Simulation summary

With SevenNet-l3i5 (machine-learned potential), we obtain for tetragonal Sc3PdGaSn (I4/mmm) a mean atomic volume of 20.2 Å³ per atom.
With DFT-HSE06, we obtain for orthorhombic CsAu2As (Cmcm) a mean atomic volume of 34.5 Å³ per atom.
With MACE-MPA-0 (machine-learned potential), we obtain for orthorhombic ordered Ba0.25Sr0.75O (Amm2) a mean atomic volume of 25.0 Å³ per atom.
Calculations on tetragonal ScZrTiAl (P4/nmm) with DFT-r2SCAN yield a mean atomic volume of 19.7 Å³ per atom.
With DFT-r2SCAN, we obtain for orthorhombic HHgOF (Pmn21) a mean atomic volume of 12.5 Å³ per atom. Experiment gives HHgOF (P212121) a volume of 12.59 Å³/atom (diffraction).
Calculations on hexagonal LaPtPdIn (P63mc) with DFT-r2SCAN yield a mean atomic volume of 22.0 Å³ per atom.
Calculations on Gd3ScCu16Ga4 (P-43m) with DFT-PBEsol yield a mean atomic volume of 14.2 Å³ per atom.
Calculations on SrAgO2 (P4/mmm) with MACE-MPA-0 (machine-learned potential) yield a mean atomic volume of 15.3 Å³ per atom.
With HISS, we obtain for cubic V12Al3Sn (Fm-3) a mean atomic volume of 13.8 Å³ per atom.
Calculations on orthorhombic ScAuGa (Pnma) with DFT-PBEsol yield a mean atomic volume of 17.9 Å³ per atom.
With r2SCAN+SOC, we obtain for SrHN (I4mm) a mean atomic volume of 14.3 Å³ per atom.
With SOGGA, we obtain for monoclinic Ta2Ru3Rh3 (Pm) a mean atomic volume of 14.2 Å³ per atom.
Calculations on Ag2Zn2AlGaSe6 (P1) with BEEF-vdW yield a mean atomic volume of 25.5 Å³ per atom.
With r2SCAN+D3(BJ), we obtain for monoclinic Pd2CuAgBr12 (C2/m) a mean atomic volume of 27.8 Å³ per atom.
Calculations on orthorhombic Cu5AuAg2In6Sn2 (Fmm2) with DFT-r2SCAN yield a mean atomic volume of 19.1 Å³ per atom.
With DFT-r2SCAN, we obtain for orthorhombic CaSn2Te3 (Immm) a mean atomic volume of 32.7 Å³ per atom.
Calculations on monoclinic MnFeS3 (P21/m) with MACE-MPA-0 (machine-learned potential) yield a mean atomic volume of 15.6 Å³ per atom.
Calculations on orthorhombic Fe2Co3Ir7 (Cmmm) with DFT-PBEsol yield a mean atomic volume of 12.7 Å³ per atom.
Calculations on tetragonal Ni2Pd3AuZn6 (I4mm) with SevenNet-0 (machine-learned potential) (remark: doubtful: it relaxed to a cell whose proportions differ from the given one's by over 8%) yield a mean atomic volume of 14.0 Å³ per atom.
With MACE-MPA-0 (machine-learned potential), we obtain for PdGeBi (C2/m) a mean atomic volume of 23.0 Å³ per atom.
Calculations on Mg6Y6Rh2Ag2ZnAu (P-6) with DFT-PBEsol yield a mean atomic volume of 21.7 Å³ per atom.
Calculations on V5Co (Cmmm) with DFT-r2SCAN yield a mean atomic volume of 12.6 Å³ per atom.
With MACE-MPA-0 (machine-learned potential), we obtain for monoclinic TaNbCr2B4 (Cm) a mean atomic volume of 10.0 Å³ per atom.
With PET-MAD-S 1.6 (machine-learned potential), we obtain for cubic PdAsN (P213) a mean atomic volume of 13.6 Å³ per atom.
With Stillinger-Weber (force field), we obtain for ZnCd3Hg6S4Te6 (Pm) a mean atomic volume of 29.4 Å³ per atom.
Calculations on monoclinic Zr2Ir3In2 (Cm) with DFT-r2SCAN yield a mean atomic volume of 18.9 Å³ per atom.
Calculations on orthorhombic BaSrAl4Ge4 (Cmmm) with optB88-vdW (remark: doubtful: it relaxed to a cell whose proportions differ from the given one's by over 8%) yield a mean atomic volume of 23.4 Å³ per atom.
With DFT-HSE06, we obtain for monoclinic MgZn5STe5 (Pm) a mean atomic volume of 28.0 Å³ per atom.
With DFT-HSE06, we obtain for Ti5NbTa2C6 (Amm2) a mean atomic volume of 11.6 Å³ per atom.
With DFT-PBEsol, we obtain for triclinic Mg3ZnCd6S2Te8 (P1) (remark: doubtful: it relaxed to a cell whose proportions differ from the given one's by over 8%) a mean atomic volume of 31.0 Å³ per atom.
Calculations on orthorhombic BaTaNO2 (Imma) with DFT-r2SCAN yield a mean atomic volume of 13.9 Å³ per atom.
Calculations on hexagonal Ti2Al (P-62m) with r2SCAN+D3(BJ)-ATM yield a mean atomic volume of 16.5 Å³ per atom.